DFT results

optPBE-vdW predicts that a neutral V_O center (site 2 of 2) in tetragonal Cr₂CaSrO₈ (space group I4̄m2, no. 119) (36-site supercell, all Δμ = 0 relative to the elemental phases) (remark: doubtful: it includes the strain energy of another functional's geometry) has a formation energy of 4.3 eV.

LDA gives the (001) surface of Ag3Al (space group C2/c) (4.7 Å film) a density of states within about 0.2 eV of the Fermi level of 0.425 states/eV per atom.

PBEsol+DMFT predicts that a (112̄0)-oriented surface of rhombohedral Al₄AgCo₂ (space group R3̄m, no. 166) (5.6 Å thick film) has a largest lasting moment of a d shell in the paramagnet of 0.710 μB, a largest instantaneous moment of a d shell of 1.476 μB and a mass enhancement of the quasiparticles of 1.887.

r²SCAN+SOC gives a Te_P center (8-fold site) in orthorhombic Pd₄Zr₃P₄ (space group Immm, no. 71) (1-in-12 replacement) a density of states within about 0.4 eV of the Fermi level of 0.375 states/eV per atom.

PBEsol gives La2NiO4 (space group Cmce) a density of states within about 0.4 eV of the Fermi level of 0.272 states/eV per atom, a spin polarisation near the Fermi level of -43.64 % and a largest spin moment on one atom of 0.418 μB. As measured, La2NiO4 (Cmce) has an ordered moment of 1.7 μB (for Ni, roughly, by neutron diffraction).

HSE06+D3 gives a 2D form of rhombohedral Mg₂SeI₂ (space group R3̄m, no. 166) (1-layer slab) a calculated band gap of 3.5 eV.

PBEsol predicts that a (110)-oriented surface of cubic ZnNiY₂ (space group Fm3̄m, no. 225) (4.8 Å thick film) has a work function of 3.2 eV.

HSE12s predicts that the (111) surface of Y3Al (space group Pm-3m) (10.9 Å film) has a density of states within about 0.2 eV of the Fermi level of 1.042 states/eV per atom.